Computed values

NbTi5C6 (space group P-3m1), +3% uniaxial deformation along [0001]; PET-MAD-S 1.6 (machine-learned potential); volume: 11 Å³ per atom
SnGe2Si5 (space group Pmm2), -3.6% biaxial strain in the (100) plane; OFR2; volume: 21 Å³ per atom
Pt2AgGa (space group P4/mmm); WC; volume: 15 Å³ per atom
Ti3Sn (space group Pm-3m), -0.5% uniaxial deformation along [111]; r²SCAN; volume: 18 Å³ per atom
V2SnWS8 (space group Pmm2); HSE06+D3(BJ); volume: 18 Å³ per atom
Mg4As2O (space group I4/mmm); MS-PBEl; volume: 17 Å³ per atom
ordered Al0.25In0.75N (space group P-43m); SCAN+rVV10; volume: 14 Å³ per atom
Zr2CuH2 (space group I4/mmm); DFT-LDA; volume: 12 Å³ per atom
Co2NiGe2 (space group R3m), at 8 GPa; GGA-PBEsol; volume: 11 Å³ per atom
CaAuSb (space group P63mc), +1.2% uniaxial deformation along [1-100]; PET-OMat-S (machine-learned potential); volume: 25 Å³ per atom [lab value: unstrained CaAuSb (P63/mmc): volume = 23.85 Å³/atom (diffraction)]
cesium telluride (space group Fm-3m); r2SCAN+D3(BJ); volume: 59 Å³ per atom
ordered Ba0.75Sr0.25Sn2 (space group Pmn21); PET-OMAD-S (machine-learned potential); volume: 34 Å³ per atom
ordered Ba0.5Sr0.5I2 (space group R-3m); vdW-DF3-opt1; volume: 43 Å³ per atom
Cs2Na2HfTe4 (space group C222); HSE; volume: 45 Å³ per atom
Ga2Se5 (space group I4/m); r²SCAN; volume: 25 Å³ per atom
Cd3Hg2Se3Te2 (space group Cm); HISS; volume: 31 Å³ per atom
Sr2CuSi (space group Amm2); r²SCAN; volume: 28 Å³ per atom
TaRhNiCu (space group I-4m2); MACE-MPA-0 (machine-learned potential); volume: 14 Å³ per atom
In2Te (space group R-3m), at 6 GPa; GGA-PBEsol; volume: 26 Å³ per atom
Ni5Cd (space group P4/mmm); GGA-PBEsol; volume: 12 Å³ per atom
BaMgAsBr (space group P4/nmm); vdW-DF2; volume: 32 Å³ per atom
ordered Si0.5Sn0.5 (space group I212121); r²SCAN; volume: 27 Å³ per atom
FePtNi10 (space group C2/m); EAM (force field); volume: 11 Å³ per atom
Ti2NbSi2 (space group P4/mbm), -3% uniaxial deformation along [110]; HSE12s+SOC; volume: 15 Å³ per atom
Sc3Zn2Ga (space group P-3m1); PET-MAD-S 1.6 (machine-learned potential); volume: 19 Å³ per atom
Mg2Bi3As (space group C2); PET-OMat-S+D3(BJ) (machine-learned potential) (remark: doubtful: it relaxed to a cell whose proportions differ from the given one's by over 8%); volume: 28 Å³ per atom
La2Ag3AuSi4 (space group C222); r²SCAN; volume: 20 Å³ per atom
CaAl2Bi2 (space group R-3m); PET-OMAD-S (machine-learned potential); volume: 30 Å³ per atom
Ge3Si5 (space group P-4m2); r²SCAN; volume: 21 Å³ per atom
B4P2AsSb (space group P-4m2), -3% uniaxial deformation along [001]; PET-MAD-S 1.6 (machine-learned potential); volume: 13 Å³ per atom
PbP2O6 (space group C2/m); MACE-MPA-0 (machine-learned potential); volume: 16 Å³ per atom [lab value: PbP2O6 (P21/c): volume = 13.91 Å³/atom (diffraction)]
β-magnesium silver antimonide (space group P4/nmm), ε_biax = +1.5% in the (100) plane; r²SCAN; volume: 23 Å³ per atom [lab value: unstrained MgAgSb (I-4c2): volume = 22.27 Å³/atom (diffraction)]